Compound & Space group & System & Theory & Result & lab value \\
\hline
β-magnesium chloride & - & (0001) plane strained biaxially by +1.5% & GW (G0W0 from PBE) & calculated band gap E$_{g}$ 7.91 eV & unstrained MgCl2 (R-3m): band gap = 9.2 eV \\
CsCl-type MgY & - & - & DFT-LDA & mean atomic volume 25.4 Å³/atom & volume = 27.20 Å³/atom (diffraction) \\
VNbO$_{4}$ & I$\bar{4}$m2, no. 119 & spins antiparallel between neighbouring (110) planes & DFT (PBEsol) & magnetic moment 0.00 μB per atom & - \\
L12 NbRu$_{3}$ & Pm$\bar{3}$m, no. 221 & at 2.5 gigapascals & DFT (PBEsol) & calculated band gap E$_{g}$ 0.00 eV & NbRu3 (phase not stated) at ambient pressure: band gap = 0 eV (a metal, no gap) \\
LiCo$_{6}$Bi$_{4}$ & P$\bar{6}$m2, no. 187 & - & DFT (PBEsol) & density of states N(E) averaged over approximately E$_{F}$ ± 0.4 eV 1.072 states/eV per atom; degree of spin polarisation around E$_{F}$ -36.36 %; maximum spin magnetic moment on a single atom 1.189 μ_B & - \\
Mn$_{5}$CoPd$_{10}$Sn$_{4}$ & R$\bar{3}$m, no. 166 & - & DFT (PBE) & mean atomic volume 16.1 Å³/atom & - \\
SnSi$_{2}$ & I4/mmm, no. 139 & (110) plane strained biaxially by -2.25% & DFT (PBE) & density of states N(E) averaged over approximately E$_{F}$ ± 0.2 eV 0.452 states/eV per atom; Fermi velocity averaged over the Fermi surface 12.91 10⁵ m/s & - \\
TlAl$_{2}$P$_{3}$ & I$\bar{4}$m2, no. 119 & - & PET-OMat-S (machine-learned potential) & E$_{f}$ -0.33 eV atom⁻¹ & - \\
P2FeGaO6 & R3m & - & revPBE & maximum spin magnetic moment on a single atom 3.938 μ_B & - \\
In$_{2}$GaSb$_{3}$ & P3m1, no. 156 & (10$\bar{1}$0) plane strained biaxially by +1.5% & DFT (PBEsol) & mean atomic volume 33.2 Å³/atom & - \\
HfWGeSiO$_{8}$ & P$\bar{1}$, no. 2 & - & PET-MAD-S 1.6 (machine-learned potential) & lowest zone-centre optic mode frequency (negative when imaginary) 119.8 cm⁻¹ & - \\
Sb4S3Se3 & Pm & +2.4% biaxial strain in the (001) plane & PBE+D3(BJ) & harmonic mean of the directional hole effective masses 0.933 mₑ; elastic strain energy 7.045 meV per atom; average in-plane stress (tensile positive) 1.857 GPa & - \\